Crystal & Space group & System & Functional & Remark & Result & lab value \\
\hline
monoclinic nickel rhodium silicide Ni$_3$RhSi$_4$ & Pm & - & r2SCAN & - & magnetic moment 0.0 μB/atom & - \\
trigonal scandium tellurate & P321 & - & an optimally tuned hybrid (PBE-based, with a spin-orbit correction) & - & calculated excess of the least direct gap over the band gap, by the optimally tuned hybrid 0.11 eV & - \\
monoclinic scandium gallium oxide ScGaO$_3$ & C2/m & - & TASK & - & calculated excess of the least direct gap over the band gap in TASK 0.00 eV & - \\
trigonal Sr$_2$TeBr$_2$ & P$\bar{3}$m1 & temperature: 300 & HSE06 & - & lattice thermal conductivity along c at 300 K by the Boltzmann equation in HSE06 0.36 W/(m K) & - \\
V12O29 & C2/m & - & r2SCAN & - & shear modulus 43 GPa; Young's modulus 110 GPa & - \\
monoclinic AsSe$_2$ & P2$_1$ & - & r2SCAN+rVV10 & - & lattice thermal conductivity in its best direction at 300 K by the Boltzmann equation in r2SCAN 1.41 W/(m K) & - \\
Mg2ZnS3 & Cmc21 & - & HSE06 & - & calculated band gap 4.2 eV & - \\
orthorhombic hafnium tungsten silicide HfWSi & Pnma & (210) slab & r2SCAN+rVV10 & - & surface energy 2.6 J/m2 & - \\
orthorhombic La$_2$Rh$_4$In$_3$ intermetallic & Cmce & - & r2SCAN & - & phonon-limited resistivity at 300 K along the best direction 71.26 μΩ cm & - \\
rhombohedral barium lead telluride BaPb$_3$Te$_4$ & R$\bar{3}$m & - & HSE06 & - & calculated band gap 1.6 eV & - \\
hexagonal WRh$_3$ intermetallic & P6$_3$/mmc & - & Eliashberg theory (on r2SCAN's linear response, with PBEsol's spin-orbit correction) & - & Sommerfeld coefficient γ in r2SCAN, with any correction for spin-orbit coupling 10.36 mJ/(mol K²); superconducting temperature by anisotropic Eliashberg theory in r2SCAN, with any correction for spin-orbit coupling 0.6 K; electron-phonon coupling λ 0.41; superconducting temperature by isotropic Eliashberg theory in r2SCAN, with any correction for spin-orbit coupling 0.5 K; London penetration depth without defects in r2SCAN, with any correction for spin-orbit coupling 53 nm; coherence length without defects in r2SCAN, with any correction for spin-orbit coupling 756 nm & - \\
rhombohedral NiMgGe$_2$O$_6$ & R3 & temperature: 300, grain: 50 & Boltzmann equation in r2SCAN & without scattering by spins & mean lattice thermal conductivity at 300 K by the Boltzmann equation in r2SCAN 16.16 W/(m K); lattice thermal conductivity in its worst direction at 300 K by the Boltzmann equation in r2SCAN 14.86 W/(m K); ratio of the best direction's lattice thermal conductivity to the worst's at 300 K by the Boltzmann equation in r2SCAN 1.13; mean lattice thermal conductivity in r2SCAN at 300 K in grains of 50 nm 6.9 W/(m K) & - \\
monoclinic Na$_5$SiAs$_3$ & P2$_1$/c & - & AMSET without the carriers' screening of phonons (r2SCAN's bands fitted to HSE06's, with spin-orbit coupling) & - & share of polar phonons in the pure crystal's scattering of holes at 600 K 96 %; ratio of the best axis's peak power factor with holes at 600 K by AMSET to the worst axis's at that doping 2.5; peak power factor with holes at 600 K by AMSET along the best axis 3.8 μW/(cm K²); conductivity with 10¹⁹ holes per cm³ at 600 K by AMSET 2 S/cm; mobility with 10¹⁹ holes per cm³ at 600 K by AMSET 1 cm²/(V s) & - \\
RuNbO4 & Cmmm & - & r2SCAN & the magnetic order is undecided & magnetic moment 0.2 μB/atom & - \\
CaZnF4 & I41/a & - & r2SCAN & - & shear modulus 18 GPa; Young's modulus 51 GPa & - \\
orthorhombic HgCuSI & Pna2$_1$ & - & TASK & - & calculated band gap 1.3 eV & - \\
K2SnTe2 & Cmc21 & - & r2SCAN+rVV10 & - & density-of-states mass of the electrons 1.34 mₑ; density-of-states mass of the holes 4.56 mₑ; electrons' least distance to the next band, among the states near their edge 0.00 eV; electron mass in the lightest direction 0.18 mₑ; electron mass in the heaviest direction 2.58 mₑ; distance from the electrons' edge to the other spin's 0.00 eV & - \\
O3-ScNaO$_2$ & - & - & r2SCAN & - & magnetic moment 0.0 μB/atom & - \\
BaPd2O4 & I41/a & (211) surface & r2SCAN & - & work function 4.6 eV & - \\
tetragonal Fe$_3$Ni$_2$ intermetallic & I4/mmm & - & r2SCAN & - & density 8.35 g/cm³; energy above competing phases 16 meV/atom; cohesive energy 4.73 eV/atom; states at Fermi level 0.68 per eV per atom & - \\
monoclinic barium strontium cerium oxide BaSrCe$_2$O$_6$ & P2$_1$/m & - & AMSET (on r2SCAN's bands) & - & mobility of electrons in the photodiode 0.2 cm²/(V s); mobility of holes in the photodiode 8.4 cm²/(V s) & - \\
D022 titanium trialuminide & I4/mmm & - & r2SCAN & - & formation energy -0.4 eV/atom & formation enthalpy -142.26 kJ/mol (298 K) \\
tetragonal rubidium strontium tin telluride Rb$_2$SrSnTe$_4$ & I$\bar{4}$2m & - & HSE06 & - & calculated least direct gap 1.94 eV & - \\
tetragonal HgK$_2$GeTe$_4$ & I$\bar{4}$2m & - & HSE06 & - & magnetic moment 0.0 μB/atom & - \\
rutile tin dioxide & - & - & r2SCAN+rVV10 & - & lattice thermal conductivity along a at 300 K by the Boltzmann equation in r2SCAN 39.89 W/(m K); lattice thermal conductivity along b at 300 K by the Boltzmann equation in r2SCAN 39.89 W/(m K); lattice thermal conductivity along c at 300 K by the Boltzmann equation in r2SCAN 59.90 W/(m K); free path beyond which half of the heat is carried at 300 K by the Boltzmann equation in r2SCAN 78.2 nm; mean lattice thermal conductivity with one isotope of each element at 300 K by the Boltzmann equation in r2SCAN 49.24 W/(m K); share of the heat-carrying phonons' scattering that is by four-phonon collisions at 300 K by the Boltzmann equation in r2SCAN 4.1 % & thermal conductivity 55 W/(m K) (rutile, in the basal plane), thermal conductivity 51.4 W/(m K) (tetragonal, single crystal, along c, 298 K, laser flash) \\
Rh2Pd3 & R-3m & - & PBEsol & - & magnetic moment 0.0 μB/atom & - \\
CaSeO3 & Pnma & - & r2SCAN & - & bulk modulus 68 GPa & - \\
orthorhombic V$_3$BO$_6$ & Pnma & (100) slab & r2SCAN & - & work function 4.4 eV & - \\
monoclinic zinc diarsenide & - & - & r2SCAN+rVV10 & - & bulk modulus 63 GPa & bulk modulus 56 GPa \\
alpha-Zn$_2$BaAs$_2$ & Pnma & - & r2SCAN+rVV10 & - & volume 23 Å³/atom & volume 23.19 Å³/atom (diffraction) \\
trigonal Ta$_4$FeGa intermetallic & P3m1 & - & r2SCAN & - & bulk modulus 191 GPa & - \\
hexagonal ThHg$_2$ intermetallic & P6$_3$/mmc & - & optB86b-vdW & - & volume 25 Å³/atom & volume 24.96 Å³/atom (diffraction) \\